{"compound": "wurtzite ZnO", "space_group": "P63mc", "method": "r²SCAN", "mean atomic volume [Å³ per atom]": 12, "experiment": "volume 11.90 Å³/atom (298 K, diffraction)"}
{"compound": "LaCoIn6", "space_group": "#123", "method": "rev-vdW-DF2", "mean atomic volume [Å³ per atom]": 24}